Simulation summary

- TiMo3N4 [P2/m]: r2SCAN+rVV10 near-Fermi-level density of states (DOS, window half-width ≈ 0.2 eV) 0.419 states/eV per atom
- GaAlNSb [R3m]: DFT (LDA) atomic volume 17.8 Å³ per atom
- HfZrTi2Si8 [C222]: DFT-PBE near-Fermi-level density of states (DOS, window half-width ≈ 0.4 eV) 0.351 states/eV per atom
- LaZrTaO6 [P312]: DFT (r2SCAN) (remark: doubtful: it includes the strain energy of another functional's geometry) formation energy per atom -3.59 eV atom⁻¹
- ordered ZrBr1.5Cl2.5 [P1], ε_biax = -1% in the (001) plane: hybrid DFT (HSE06) computed Eg 4.22 eV
- Cs2RbMn3F9 [P6_3/mmc]: DFT (r2SCAN) net spin moment 0.00 μ_B/atom
- Cd2SSe [P3m1], +1.5% uniaxial strain along [0001]: r2SCAN+D4 computed lowest direct band-gap energy E_dir 1.163 eV
- ZnFeCo4S8 [F-43m]: PET-OMat-S (machine-learned potential) modulus of rigidity (Hill average) 47.81 GPa, E_Hill 123.2 GPa, elastic tensor component C11 145.4 GPa, elastic tensor component C12 72.61 GPa, elastic tensor component C44 57.36 GPa
- CuSn2GeO4 [Cm]: DFT-PBEsol near-Fermi-level density of states (DOS, window half-width ≈ 0.2 eV) 0.490 states/eV per atom, maximum local spin moment 0.000 μB
- SnPbHf2O6 [Amm2]: DFT-PBE (remark: without LO-TO splitting) maximum zone-center phonon frequency (no LO-TO splitting) 710 cm⁻¹
- LaCuOS [P4/nmm]: PET-OMAD-S (machine-learned potential) atomic volume 16.3 Å³ per atom [expt.: volume = 17.00 Å³/atom (diffraction)]
- Ti2TaCu3 [P3m1]: DFT (LDA) formation energy per atom 0.15 eV atom⁻¹
- RbAgO [I4/mmm], ε_biax = -1% in the (100) plane: DFT-PBEsol strain energy 0.894 meV/atom, direction-averaged in-plane stress σip (positive for tension) -0.537 GPa
- W3MoS4Se4 [Pmm2], ε_biax = +1% in the (010) plane: GFN1-xTB (tight binding) strain energy 2.285 meV/atom, direction-averaged in-plane stress σip (positive for tension) 2.003 GPa
- LiAg7 [Fm-3m], ε_[110] = -1.6%, uniaxial: DFT (LDA) density 10.09 g cm⁻³, mean nearest-neighbour distance 2.769 Å, shortest Ag–X distance (X in the first shell) 2.769 Å, maximum first-shell bond length around silver 2.820 Å, average Poisson strain 0.549 %
- CaBeO4 [P2_1/c]: DFT-PBEsol harmonic average of the effective mass of holes over crystal directions 2.394 m₀, modulus of rigidity (Hill average) 57.97 GPa, E_Hill 152.2 GPa, maximum zone-centre vibrational frequency of the computational cell 852.1 cm⁻¹, isotropic Poisson ratio (VRH) 0.312, isotropic aggregate VP 7.938 km/s
- SmMn4Ni6Ga2 [P4/nmm]: DFT-PBE unit-cell parameter a 8.595 Å, unit cell dimension c 4.838 Å
- EuGeN2 [Cmce]: PBE+U formation energy per atom -0.68 eV atom⁻¹
- cubic HfO2, 3 GPa: GW (G0W0 from PBE) computed Eg 5.12 eV [expt.: HfO2 (phase not stated) at ambient pressure: band gap = 5.8 eV (approximate)]
- ZnWO4, sheet: DFT-PBEsol EA 4.11 eV
- wurtzite SiGe [P63mc], +1.2% biaxial strain in the (11-20) plane: GFN1-xTB (tight binding) (remark: without LO-TO splitting) maximum zone-center phonon frequency (no LO-TO splitting) 327 cm⁻¹ [expt.: Si0.5Ge0.5 (diamond-type random alloy, Fd-3m): highest zone-centre phonon = 490 cm⁻¹ (film, 300 K, Raman scattering)]
- LiNbSO [Pmm2], ε_[100] = -2.4%, uniaxial: DFT-PBE maximum first-shell bond length around sulfur 2.396 Å, average Poisson strain 0.513 %
- V2Ni [Fm-3m], at 3 GPa: DFT (LDA) atomic volume 13.4 Å³ per atom
- ZnO [F-43m]: DFT-PBEsol modulus of rigidity (Hill average) 39.54 GPa, E_Hill 108.8 GPa, elastic tensor component C11 170.9 GPa, elastic tensor component C12 132.8 GPa, elastic tensor component C44 64.18 GPa [expt.: ZnO (P63mc): shear modulus = 45.6 GPa (polycrystal, 298 K, density 5700 kg/m3, read from graph); ZnO (hexagonal, P63mc): Young's modulus = 122 GPa (polycrystal, 293 K)]